Calculations on Mg$_5$S$_4$Te (R3m, rhombohedral) with DFT-PBEsol (remark: without LO-TO splitting) yield a highest zone-center phonon of 394 cm-1.
Calculations on SnS$_2$ (Pnnm, orthorhombic) (cell parameters taken from PbS$_2$) with DFT-r2SCAN (remark: without LO-TO splitting) yield a highest zone-center phonon of 463 cm-1. Experiment gives unstrained SnS2 (P-3m1) a highest zone-centre phonon of 339 cm⁻¹ (single crystal, room-temperature far-infrared reflectivity).
Calculations on Al4SiC4 (P63mc) (+2% uniaxial strain along [1-100]) with DFT-r2SCAN (remark: without LO-TO splitting) yield a highest zone-center phonon of 916 cm-1.
Calculations on NiAs-type NbS with DFT-PBEsol (remark: without LO-TO splitting) yield a highest zone-center phonon of 398 cm-1.
Calculations on In$_5$As$_2$P$_3$ (R3m, rhombohedral) with GFN1-xTB (tight binding) (remark: without LO-TO splitting) yield a highest zone-center phonon of 345 cm-1.
With DFT-PBEsol, we obtain for YScCu2Te4 (P2/m) (remark: without LO-TO splitting) a highest zone-center phonon of 220 cm-1.
Calculations on Sr2CdSb2 (Cmc21) (+0.5% uniaxial strain along [001]) with PET-MAD-S 1.6 (machine-learned potential) (remark: without LO-TO splitting) yield a highest zone-center phonon of 158 cm-1.
With DFT-r2SCAN, we obtain for Pb3CGe2 (I-4m2) (remark: without LO-TO splitting) a highest zone-center phonon of 402 cm-1.
Calculations on Y$_2$Co$_2$Cu (Immm, orthorhombic) with HSEsol (remark: doubtful; without LO-TO splitting) yield a highest zone-center phonon of 228 cm-1.
With DFT-HSE06, we obtain for MgHgZn$_2$Te$_4$ (P3m1, trigonal) (-2% equibiaxial strain in (0001)) (remark: without LO-TO splitting) a highest zone-center phonon of 281 cm-1.
Calculations on Hf$_2$ZrAl$_3$ (Cmmm, orthorhombic) with HISS (remark: without LO-TO splitting) yield a highest zone-center phonon of 312 cm-1.
With CHGNet 0.3.0 (machine-learned potential), we obtain for Cs2MoOBr5 (I4mm) (+3% biaxial strain in the (001) plane, other dimensions held) (remark: without LO-TO splitting) a highest zone-center phonon of 786 cm-1.
With DFT-HSE06, we obtain for Ta$_4$Pd (I4/mmm, tetragonal) (remark: without LO-TO splitting) a highest zone-center phonon of 188 cm-1.
Calculations on Ba2AgAuO4 (C2/m) with PBE0+SOC (remark: without LO-TO splitting) yield a highest zone-center phonon of 581 cm-1.
With DFT-PBEsol, we obtain for CsKSn$_2$O$_3$ (C2, monoclinic) (cell parameters taken from CsKPb$_2$O$_3$) (remark: without LO-TO splitting) a highest zone-center phonon of 634 cm-1.
With DFT-PBEsol, we obtain for wurtzite BeO (P63mc) (remark: without LO-TO splitting) a highest zone-center phonon of 871 cm-1. Experiment gives it a highest zone-centre phonon of 1097 cm⁻¹ (bromellite, Raman).